Simulation summary

Within DFT-r2SCAN, Ni2CuAl (space group I4/mmm) (+1% biaxial strain in the (001) plane) (remark: without LO-TO splitting) is found to have a maximum zone-center phonon frequency (no LO-TO splitting) of 335 1/cm.
Within DFT-HSE06, GaSnSb (space group P-3m1) (+1.5% uniaxial strain along [1-100]) is found to have a V/N of 31.6 Å³ per atom.
Within r2SCAN+D3(BJ), ordered VSe0.25S1.75 (space group R3m) is found to have a heat of formation of -1.06 eV per atom.
Within DFT-HSE06, MgScPdSn (space group F-43m) (remark: without LO-TO splitting) is found to have a maximum zone-center phonon frequency (no LO-TO splitting) of 233 1/cm.
Within r2SCAN+D3(BJ)-ATM, WRuAl2 (space group Ama2) (on the lattice of WRuIr2) (remark: doubtful) is found to have a DOS near EF (about ±0.2 eV) of 0.542 states/eV per atom.
As measured, ZrO2 (phase not stated) has a band gap of 5.7 eV (approximate). Within GW (G₀W₀@r2SCAN), rutile-type ZrO2 (space group P42/mnm) is found to have a calculated band-gap energy of 5.33 eV.
Measurements on unstrained Sr2TiO4 (I4/mmm) find a highest zone-centre phonon of 578 cm⁻¹ (powder, Raman). Within r2SCAN+D3(BJ)-ATM, Ruddlesden-Popper Sr2TiO4 (space group I4/mmm) (+1.2% shear strain between [110] and [001]) (remark: without LO-TO splitting) is found to have a maximum zone-center phonon frequency (no LO-TO splitting) of 569 1/cm.
Within DFT-PBEsol, CsAuZnTeSe (space group C2/m) is found to have a relative permittivity εr (electronic contribution, averaged over directions) of 6.598 and a n∞ (orientational average) of 2.569.
CdAg2ZrS4 (space group I-4) was studied in DFT-r2SCAN, where its me* equals 0.66 m_e.
VPd2Au (space group P4/mmm) was studied in PET-OMAD-S (machine-learned potential), where its Hill shear modulus equals 64.87 GPa, its aggregate Young's modulus Y (VRH) equals 174.9 GPa, its second-order elastic constant C11 equals 310.5 GPa, its second-order elastic constant C12 equals 110.3 GPa, its second-order elastic constant C13 equals 157.1 GPa and its second-order elastic constant C33 equals 259.6 GPa.
Within PET-OMAD-S (machine-learned potential), CdSnAs2 (space group P-4m2) is found to have a V/N of 28.0 Å³ per atom.
In experiments on CaAl2S4 (Fddd), the band gap is 4.83 eV (single crystal, 13 K, optical absorption). Within DFT-HSE06, CaAl2S4 (space group Cccm) is found to have a calculated band-gap energy of 4.86 eV.
Within DFT-HSE06, LiCd2InS4 (space group I-42m) is found to have a calculated density of 4.075 g cm⁻³, an average nearest-neighbour interatomic distance of 2.483 Å, a cell parameter a of 5.809 Å, a c of 11.47 Å and a ⟨dNN⟩ (Li site, 4-fold coordination) of 2.460 Å.
ZnNi2Ga (space group P4/mmm) was studied in TM, where its V/N equals 11.7 Å³ per atom.
Within mBEEF, In3BiTe4 (space group I4/mmm) (remark: doubtful) is found to have a DOS near EF (about ±0.2 eV) of 0.510 states/eV per atom.
Within DFT-r2SCAN, MgAg2SnSe4 (space group I-42m) (+0.5% biaxial strain in the (100) plane) is found to have a calculated smallest direct gap of 0.449 eV.
KAg3Se2 (space group P-3m1) was studied in DFT-PBEsol, where its incompressibility equals 15 GPa.
Ca2AgO6I (space group R3) (+4.5% uniaxial strain along [1-100], other dimensions held) was studied in DFT-HSE06, where its calculated band-gap energy equals 2.80 eV.
Within PET-OMat-S (machine-learned potential), CaPd2Sn (space group P4/mmm) is found to have a wavenumber of the lowest-lying optical phonon at the Brillouin zone centre (negative if imaginary) of 45.87 1/cm.
ordered Sn0.125Ge0.125Si0.75 (space group Pmm2) (at 4 GPa) was studied in GFN1-xTB (tight binding), where its wavenumber of the lowest-lying optical phonon at the Brillouin zone centre (negative if imaginary) equals 18.29 1/cm.
Sc2SbS (space group R-3m) was studied in DFT-PBEsol, where its Debye temperature from elastic wave velocities equals 386.6 K.
Within DFT-HSE06, Ga4Al3PAs6 (space group R3m) (+1.5% uniaxial strain along [0001]) is found to have a calculated smallest direct gap of 1.705 eV, a strain energy per atom of 2.225 meV/atom and a uniaxial normal stress (compression negative) of 2.103 GPa.
Within vdW-DF2, MgTaPt6 (space group Cmmm) is found to have a V/N of 17.3 Å³ per atom.
Within WC, NaLaHfSnO6 (space group R3) is found to have a heat of formation of -2.79 eV per atom.
Within DFT (LDA), LiMgTlO3 (space group Imm2) is found to have a calculated band-gap energy of 0.86 eV.
NbVO5 (space group Ama2) (+1.2% biaxial strain in the (001) plane) was studied in DFT-PBEsol, where its static dielectric constant κ equals 11.9.
SrAg2SiSTe3 (space group Cm) was studied in DFT-HSE06, where its calculated density equals 5.182 g cm⁻³, its average nearest-neighbour interatomic distance equals 2.488 Å, its cell parameter a equals 9.597 Å, its length of lattice vector b equals 9.986 Å, its c equals 6.769 Å and its β (conventional cell) equals 132.5 °.
Ag2SiS3 (space group Cmc21) was studied in DFT-PBEsol, where its V/N equals 20.5 Å³ per atom.
ZrTiRuN3 (space group P312) was studied in HISS, where its calculated band-gap energy equals 0.00 eV.
V2MoRu (space group Fm-3m) (on the lattice of Nb2MoRu) was studied in mBEEF, where its DOS near EF (about ±0.2 eV) equals 0.579 states/eV per atom.
Zr4C3N (space group Pm-3m) was studied in BEEF-vdW, where its calculated band-gap energy equals 0.00 eV.
Within optB88-vdW, TaPt (space group P4/nmm) (-3% biaxial strain in the (100) plane) is found to have a DOS near EF (about ±0.2 eV) of 0.516 states/eV per atom, an average Fermi velocity of 5.208 10⁵ m/s, a strain energy per atom of 20.99 meV/atom and a mean in-plane stress σ∥ (positive = tensile) of -6.588 GPa.